Calculated properties

Compound; Space group; experiment; Method; Remark; Result
Fe4LaSi12; Im-3; -; DFT (r2SCAN); -; "shear modulus μ 67 GPa; E 168 GPa"
Pt2IBr7; P1; -; HSE06+D3; -; theoretical band gap Eg 0.00 eV
Ir4Rh3Fe9; Pm-3m; -; DFT (r2SCAN); -; net spin moment 2.26 μB/atom
Sr2NaIO6; P21/c; -; DFT (r2SCAN); -; V/N 13.5 Å³ per atom
orthorhombic CaCl2; Pnnm; density = 2.15 g/cm³ (hydrophilite), cohesive energy = 4.17 eV per atom (heats of formation); DFT (r2SCAN); -; "ρ 2.19 g/cm3; energy above the convex hull of competing phases -252 meV atom⁻¹; cohesive energy Ec 4.30 eV atom⁻¹"
HP-Bi2O3; P31c; -; r2SCAN+D4; -; net spin moment 0.00 μB/atom
Ga2CuMg3Ho3; P-62m; -; DFT (r2SCAN); 4f moments left out; net spin moment 0.00 μB/atom
Al(CO3)(OH)·H2O; Cc; -; hybrid DFT (HSE06); -; formation enthalpy -1.66 eV atom⁻¹
C4N6; Cmce; -; hybrid DFT (HSE06); -; theoretical minimum direct band gap 3.00 eV
CoRbCs2F6; Fm-3m; -; r2SCAN+U; -; theoretical band gap Eg 2.59 eV
FeRbO2; Pna21; FeRbO2 (Pbca): ordered moment = 3.925 μB (for Fe, neutron powder diffraction); r2SCAN+U+rVV10; -; "maximum local magnetic moment 3.66 μ_B; magnetization 0.00 T; min(E_non-FM) − EFM -334 meV per magnetic atom"
Fe3P; Pnma; Fe3P (I-4): saturation moment per atom = 1.38 μB; DFT-PBE; -; net spin moment 1.40 μB/atom
spinel Al2CdO4; Fd-3m; -; DFT (r2SCAN); -; "ρ 5.21 g/cm3; cohesive energy Ec 5.50 eV atom⁻¹"
Pt3K2Ge; Cmcm; -; DFT (r2SCAN); -; formation enthalpy -0.27 eV atom⁻¹
BaCsCl3; P4/mbm; -; r2SCAN+rVV10; -; net spin moment 0.00 μB/atom
Na2CdIrO4; C2/m; -; hybrid DFT (HSE06); -; theoretical minimum direct band gap 1.34 eV
La2PdH2O2; I4/mmm; -; DFT (r2SCAN); -; theoretical band gap Eg 0.96 eV
CoNiLiF5; C2/c; -; r2SCAN+U; -; formation enthalpy -2.46 eV atom⁻¹
HgAgAsSe3; Cc; -; r2SCAN+rVV10; -; "ρ 6.99 g/cm3; energy above the convex hull of competing phases 1 meV atom⁻¹; cohesive energy Ec 2.69 eV atom⁻¹"
CaCl2O8; Fddd; -; DFT (r2SCAN); -; net spin moment 0.00 μB/atom
Mn5Sr3As4Se2; Cm; -; r2SCAN+rVV10; -; V/N 24.5 Å³ per atom
SnCsCl3; R3c; SnCsCl3 (monoclinic, P21/c): density = 3.46 g/cm³ (single crystal, X-ray density); r2SCAN+rVV10; -; "ρ 3.54 g/cm3; energy above the convex hull of competing phases 12 meV atom⁻¹; cohesive energy Ec 3.35 eV atom⁻¹"
RuYGe; Pnma; -; DFT (r2SCAN); -; net spin moment 0.00 μB/atom
SrI2; Pnma; -; hybrid DFT (HSE06); -; theoretical minimum direct band gap 4.46 eV